compound, symmetry, observed, functional, result
ReV2Si, Ama2, -, r²SCAN, imaginary part of the dielectric constant due to interband transitions at 0.5 eV 47; imaginary part of the dielectric constant due to interband transitions at 0.75 eV 40; imaginary part of the dielectric constant due to interband transitions at 1 eV 43; imaginary part of the dielectric constant due to interband transitions at 1.25 eV 36; imaginary part of the dielectric constant due to interband transitions at 1.5 eV 36; imaginary part of the dielectric constant due to interband transitions at 2 eV 34
HfLi2Cl6, P-31c, -, r²SCAN+rVV10, unsigned quadrupole coupling constant (QCC) of Cl 9.53 MHz; highest nuclear quadrupole resonance frequency of chlorine 4.77 MHz
Pt2Te, Cmcm, -, r²SCAN+rVV10, spectral width of the indefinite-permittivity range 0.00 eV; absorptive part ε2 of the interband dielectric function averaged from 800 to 2500 nm 46
La7Ir3, P63mc, -, r²SCAN, "lightness in the CIE L*a*b* color space 77; CIELAB a* 0.00; color parameter b* 4; CIE 1976 a,b chroma 4"
Hg2BiK3O6, C2/m, -, r²SCAN, EFG Vzz (Bi) -50.1 ×10²¹ V/m²; EFG asymmetry parameter η at the Bi site 0.05; unsigned quadrupole coupling constant (QCC) of Bi 511 MHz; highest nuclear quadrupole resonance frequency of bismuth 85.2 MHz
SnInScCl6, P312, -, r²SCAN+rVV10 shifted to the HSE06 gap, refractive index n (λ → ∞) 1.99; electronic part of the relative permittivity (εel) 3.94; index of refraction at 589 nm 2.07; long-wavelength Δn 0.073; double refraction for 589 nm light 0.090; Abbe's number 15
VNaK3Cl6, R-3c, -, r²SCAN+U+rVV10 shifted to the HSE06 gap, energy at which direct absorption first reaches 1 per micrometre 4.52 eV; calculated onset energy in excess of the band gap Eg 0.07 eV; energy at which direct absorption first reaches 10 per micrometre 6.86 eV; direct-transition absorption coefficient α(589 nm) 0.00 per μm; ideal solar cell efficiency for a 0.5 μm thick absorber with direct absorption only 0.0 %
T-TaYO4, -, TaYO4 (P2/c): volume = 12.22 Å³/atom (diffraction), r²SCAN, volume 12 Å³/atom
FeNb3Ta2, Cmmm, -, r²SCAN, density of states at the Fermi energy 0.86 per eV per atom
Bi3In3S8, R-3m, -, r²SCAN+rVV10, shear modulus μ 10.1 GPa; E-modulus 28.7 GPa; Poisson's ratio σ 0.42; density 5.50 g/cc; incompressibility K 59.8 GPa; A^U 0.19
MoBaO4, P21/m, -, r²SCAN shifted to the HSE06 gap, "n (E ∥ b, λ = 589 nm) 1.92; index of refraction at 589 nm along a principal axis tilted 24° from a 1.95; refractive index at 15° from [001] at a wavelength of 589 nm 2.01"
Sr2Pt4Ga3Ge, P-4m2, -, r²SCAN, unsigned quadrupole coupling constant (QCC) of Ge 21.2 MHz; highest nuclear quadrupole resonance frequency of germanium 3.53 MHz